First-principles data

Compound	Space group	Case	Theory	Remark	Result	measured
Hf2C	No. 162	-	SOGGA11	-	calculated energy band gap 0.00 eV	-
Ge2BiInTe5	No. 8	-	HSE06	-	enthalpy of formation -0.15 eV per atom	-
WSi2	Fddd	-	HSE06	-	calculated energy band gap 0.00 eV	WSi2 (hexagonal, P6222): band gap 0.4 eV (film, from temperature dependence of resistivity, resistivity versus temperature)
FeCo2In4	No. 139	-	PBEsol	doubtful	magnetization M 0.02 μB/atom	-
RhSn	No. 194	-	BEEF-vdW	-	volume 19.9 Å³/atom	RhSn (P213): volume 16.90 Å³/atom (diffraction)
Mg2NiCu	No. 225	-	r2SCAN	-	lowest Γ-point phonon frequency excluding acoustic modes (imaginary reported as negative) 119.3 cm^-1; dimensionless electron–phonon coupling λel-ph 0.224; electron mean free path (EMFP) at 300 K 17.38 nm	-
ordered GaSb0.75P0.25	No. 215	-4.5% uniaxial strain along [111]	PBEsol	-	electronic DOS in a window of about ±0.2 eV centered on the Fermi energy 0.043 states/eV per atom; strain energy 17.22 meV per atom; stress along the uniaxial loading direction (positive for tension) -4.623 GPa	-
LiNbOsSi	No. 216	-	HSE06	-	electron effective mass 0.31 m_0	-
TaVPt6	Cmmm	-	PET-OMat-S (machine-learned potential)	-	G_VRH 101.2 GPa; isotropic Young's modulus in the Voigt–Reuss–Hill (VRH) scheme 266.7 GPa; ω_max(Γ) of the simulation cell 183.2 cm^-1; VPt3–TaPt3 mixing energy (I4/mmm endmembers as reference) 3.255 meV per atom; Poisson's ratio (Hill) 0.318; polycrystalline P-wave velocity 4.486 km/s	-
Tl2TaSI5	I4mm	-	HSE06	-	D_calc 5.630 g/cm^3; mean nearest-neighbour (NN) spacing 2.852 angstrom; unit-cell edge length a 7.959 angstrom; c lattice constant 11.70 angstrom; average distance d_avg from Tl to the 12 nearest atoms 4.085 angstrom	-
In6GaAs7	No. 160	-	PBEsol	without LO-TO splitting	highest phonon wavenumber at q = 0 (without LO–TO splitting) 245 cm^-1	-
LiCu3TiTe4	No. 215	-	HSE06	-	calculated energy band gap 1.79 eV	band gap 1.34 eV (powder, diffuse reflectance)
wurtzite InP	No. 186	-4.5% biaxial strain in the (10-10) plane, other dimensions held	evGW0@PBEsol	-	calculated direct band gap 1.643 eV	InP (P63mc): band gap 1.42 eV (nanostructure, 300 K, photoluminescence)
Ag2HgGeSe3Te	Cm	at 3 GPa	PBEsol	without LO-TO splitting	highest phonon wavenumber at q = 0 (without LO–TO splitting) 286 cm^-1	-
ScBiSbInO6	No. 146	at 2 GPa	PBEsol	-	lowest Γ-point phonon frequency excluding acoustic modes (imaginary reported as negative) 89.75 cm^-1; ⟨ε∞⟩ 5.839; long-wavelength index of refraction (isotropic average) 2.416; refractive index difference ne − no -0.119	-
NbNi2Cu	No. 123	on the lattice of NbIr2Cu	HISS	-	electronic DOS in a window of about ±0.2 eV centered on the Fermi energy 0.490 states/eV per atom; degree of spin polarisation around EF 10.62 %; largest atomic spin magnetic moment 1.075 Bohr magnetons	-